{"formula": "2H-CuGaO2", "sg": "P63/mmc", "case": "-1.5% biaxial strain in the (0001) plane, other dimensions held", "xc": "PET-OMAD-S (machine-learned potential)", "energy difference ΔE with respect to the unstrained lattice [meV/atom]": 5.135, "mean in-plane stress (negative in compression) [GPa]": -5.214}
{"formula": "Pb2HfTiS6", "sg": "Pmm2, #25", "case": "pressure: 6 GPa", "xc": "DFT-PBEsol", "calculated direct band gap [eV]": 0.420}
{"formula": "WAs2", "sg": "I4/mmm, #139", "xc": "DFT (LDA)", "enthalpy of formation [eV atom⁻¹]": 0.2}
{"formula": "TaOS", "sg": "Pmn2_1, #31", "xc": "DFT-PBEsol", "D_calc [g/cm³]": 8.294, "mean nearest-neighbor separation [Å]": 2.101, "cell parameter a [Å]": 3.097, "b-axis lattice constant [Å]": 5.639, "c [Å]": 5.251, "average of the 3 shortest interatomic distances from the S site [Å]": 2.426}
{"formula": "CrI3", "case": "sheet", "xc": "DFT (r2SCAN)", "remark": "without LO-TO splitting", "highest-frequency Γ mode without LO–TO splitting [cm-1]": 255}
{"formula": "ZnGePAs", "sg": "I2_12_12_1, #24", "case": "+2% [010] uniaxial strain", "xc": "HSE06@PBE", "calculated direct band gap [eV]": 1.199}
{"formula": "TiTaAlC", "sg": "P-6m2, #187", "xc": "DFT-PBE", "calculated bandgap energy [eV]": 0.0}
{"formula": "zinc-blende AlP", "case": "-0.8% isotropic strain within the (111) plane", "xc": "hybrid DFT (HSE06)", "calculated direct band gap [eV]": 4.083, "lab value": "unstrained AlP (F-43m): smallest direct gap = 3.62 eV"}
{"formula": "Na2Zn2SiSe", "sg": "P4mm, #99", "case": "+1.5% isotropic strain within the (001) plane", "xc": "DFT (LDA)", "calculated bandgap energy [eV]": 0.2}
{"formula": "MoIrAgCu", "sg": "P3m1", "xc": "DFT-PBE", "enthalpy of formation [eV atom⁻¹]": 0.1}
{"formula": "SrGeMoO6", "sg": "P312, #149", "case": "-1.5% isotropic strain within the (11-20) plane", "xc": "DFT-PBE", "volume [Å³/atom]": 14}
{"formula": "Fe", "sg": "Im-3m, #229", "xc": "EAM (force field)", "volume [Å³/atom]": 12, "lab value": "volume = 11.76 Å³/atom (298 K, diffraction)"}
{"formula": "AgSbF4", "sg": "Cmmm, #65", "xc": "DFT-PBE", "direction-averaged hole mass mh (harmonic mean) [m_0]": 1.023}
{"formula": "T2-phase NaNbO3", "case": "+2% isotropic strain within the (110) plane", "xc": "DFT-PBE", "energy difference ΔE with respect to the unstrained lattice [meV/atom]": 11.46, "mean in-plane stress (negative in compression) [GPa]": 7.549}
{"formula": "CuAl3", "sg": "C2/m", "xc": "RPBE", "minimum optical phonon frequency ω_min at the Γ point (imaginary modes negative) [cm-1]": 118.5}
{"formula": "TaTeSe", "case": "sheet, uniaxial ΔL/L0 = +1.6% along the in-plane direction orthogonal to a shortest lattice vector", "xc": "DFT (r2SCAN)", "work function [eV]": 5.2}